DFT results

In experiments on TiO2 (rutile, P42/mnm), the electron affinity is 3.9 eV (approximate). HSEsol predicts that rutile titanium dioxide (100) (d_slab = 11.5 Å) has an electron affinity χ of 5.1 eV. HSE06+D3(BJ) predicts that a film, in (11-20) orientation, of Ge3C (≈7 Å thick, Ge → Sn substitution at the outermost Ge sites) (remark: doubtful: the step to a band edge, which was taken from another method's bands, may not hold here) has an electron affinity χ of 4.0 eV. PET-OMAD-S (machine-learned potential) gives monoclinic GaAlIn3ScN6 [Cm, No. 8] a formation energy from the elements of -0.6 eV per atom. DFT (LDA) predicts that rhombohedral ordered Ga0.6Al0.4As0.4Sb0.6 (11-20) [R3m, No. 160] (d_slab = 4.3 Å) has an electron affinity χ of 3.9 eV. DFT-r2SCAN gives monoclinic MoW2GeSi5 (010) [Cm, No. 8] (d_slab = 9.1 Å) a work function of 4.3 eV. DFT-PBEsol gives orthorhombic molybdenum tetraboride (MoB4) [Immm, No. 71] a near-Fermi-level density of states (DOS, window half-width ≈ 0.2 eV) of 0.080 states/eV per atom. r2SCAN+D3(BJ)-ATM gives S incorporated on the C sublattice in rhombohedral Zr3CN [R3c, No. 161] (substituted fraction x = 1/6) a substitution energy of -1.5 eV. PBE+rVV10L predicts that a nanosheet of monoclinic aluminum chloride (AlCl3) [C2/m, No. 12] (3-layer slab) has a calculated direct band gap of 5.355 eV. PBE+D4 gives a film, in (110) orientation, of indium arsenide (InAs) (≈9 Å thick, As → N substitution at the outermost As sites) an electron affinity χ of 4.6 eV. DFT-PBE gives a (11-20)-oriented surface of rhombohedral lithium osmate (LiOsO3) [R-3c, No. 167] (d_slab = 7.6 Å) a work function of 5.3 eV. DFT-PBE predicts that monoclinic WHfO4 (100) [P2_1, No. 4] (d_slab = 5.0 Å) has a specific surface energy of 0.8 J/m2. Experimentally, AuAl2 (Fm-3m) has a = 6.01 Å (fluorite type) and a density of 7.71 g/cm³ (fcc, X-ray density from lattice constant). DFT-PBE gives purple plague (AuAl2) a cell length a of 6.057 angstrom, a ρ of 7.499 g/cc, an average nearest-neighbor distance ⟨d_NN⟩ of 2.623 angstrom and a closest atom–atom distance of 2.623 angstrom. DFT-PBE predicts that cubic Ga3BAs4 [P-43m, No. 215] has a cell length a of 5.532 angstrom. DFT-PBEsol predicts that a neutral S interstitial in RbCu4S3 [P4/mmm] (32-atom cell, from the pure elements) has a formation enthalpy of 1.4 eV. DFT-PBE gives orthorhombic MoW2 (010) [Cmmm, No. 65] (d_slab = 14.3 Å) an average nearest-neighbor distance ⟨d_NN⟩ of 2.697 angstrom, a distance between the top and bottom atomic planes of the slab of 12.43 angstrom and a closest atom–atom distance of 2.638 angstrom. DFT-r2SCAN gives tetragonal Ag2Sc (110) [I4/mmm, No. 139] (d_slab = 7.6 Å) a work function of 4.0 eV. DFT-r2SCAN gives Y incorporated on the Ca sublattice in tetragonal ordered Ba0.5Ca0.5WO4 [I-4, No. 82] (substituted fraction x = 1/4) a cell length a of 5.443 angstrom, a c lattice constant of 11.97 angstrom, an average bond length at the dopant site (8 nearest neighbors) of 2.434 angstrom and a relative change in volume per atom of -1.194 %. Measurements on BN (F-43m) find a volume of 5.91 Å³/atom (diffraction). rVV10 gives hexagonal boron nitride (BN) [P-6m2, No. 187] a V/N of 9 A^3/atom. DFT-PBEsol gives the (001) surface of LiAlO2 [P41212] (9.4 Å film) an E_vac − E_VBM of 6.4 eV. SCAN predicts that the neutral H interstitial in orthorhombic lanthanum tantalate (24-site supercell, all Δμ = 0 relative to the elemental phases) (remark: doubtful: it includes the strain energy of another functional's geometry) has a formation enthalpy of 1.6 eV. DFT-r2SCAN predicts that hexagonal MoTiGe2 (010) [P-6m2, No. 187] (d_slab = 6.1 Å) (remark: doubtful: it includes the strain energy of another functional's geometry) has a specific surface energy of 1.7 J/m2. DFT-PBEsol gives the (100) surface of NaMnP [P4/nmm] (5.6 Å film) a near-Fermi-level density of states (DOS, window half-width ≈ 0.2 eV) of 0.537 states/eV per atom, a spin polarization near E_F of -50.52 % and a maximum site-projected spin moment of 2.544 μB. DFT-PBE predicts that Mn substituting for Rh in RhCuAl4 [I422] (1 in 4) has a near-Fermi-level density of states (DOS, window half-width ≈ 0.4 eV) of 0.461 states/eV per atom, a spin polarization near E_F of -4.61 %, a total spin magnetic moment of the cell of 2.064 μB and a maximum site-projected spin moment of 1.978 μB. rigid-ion Morse (force field) gives orthorhombic ordered Ba0.5Sr0.5Zr0.5Ti0.5O3 [Pmm2, No. 25] (remark: doubtful) a V/N of 13 A^3/atom. DFT-PBEsol predicts that cubic ordered GeTe0.25S0.75 [Pm-3m, No. 221] has a formation energy from the elements of -0.2 eV per atom. PBEsol+D3 predicts that rhombohedral ordered InP0.5As0.5 (11-20) [R3m, No. 160] (d_slab = 10.6 Å) has an E_vac − E_VBM of 5.0 eV. DFT-PBEsol gives monoclinic SnAlY2Si2 (010) [C2/m, No. 12] (d_slab = 6.2 Å) a specific surface energy of 1.1 J/m2. In experiments on CrTe (P63/mmc), a = 3.98, c = 6.21 Å (NiAs type (B8)). DFT-PBE predicts that NiAs-type chromium monotelluride has a cell length a of 4.117 angstrom, a c lattice constant of 6.262 angstrom, a ρ of 6.490 g/cc, an average nearest-neighbor distance ⟨d_NN⟩ of 2.846 angstrom and a closest atom–atom distance of 2.846 angstrom. PBE+D3(BJ) predicts that a nanosheet of rhombohedral cadmium chloride (CdCl2) [R-3m, No. 166] (3-layer slab) has an electron affinity χ of 4.3 eV. PBEsol+D3(BJ) gives trigonal ordered Mg0.5Cd0.5S0.5Te0.5 (11-20) [P3m1, No. 156] (d_slab = 6.5 Å) (remark: doubtful: it includes the strain energy of another functional's geometry) a specific surface energy of 0.6 J/m2. DFT-r2SCAN predicts that tetragonal RhZr2 [I4/mcm, No. 140] has a near-Fermi-level density of states (DOS, window half-width ≈ 0.2 eV) of 1.291 states/eV per atom. Experiment gives ZnSnP2 (chalcopyrite, I-42d) a density of 4.53 g/cm³ (from lattice constants). DFT-r2SCAN gives orthorhombic zinc tin phosphide (ZnSnP2) [Fdd2, No. 43] a cell length a of 7.988 angstrom, a cell parameter along the b axis of 7.993 angstrom, a c lattice constant of 11.31 angstrom, a ρ of 4.526 g/cc, an average nearest-neighbor distance ⟨d_NN⟩ of 2.414 angstrom and an avg. distance from P to its 4 NNs of 2.449 angstrom.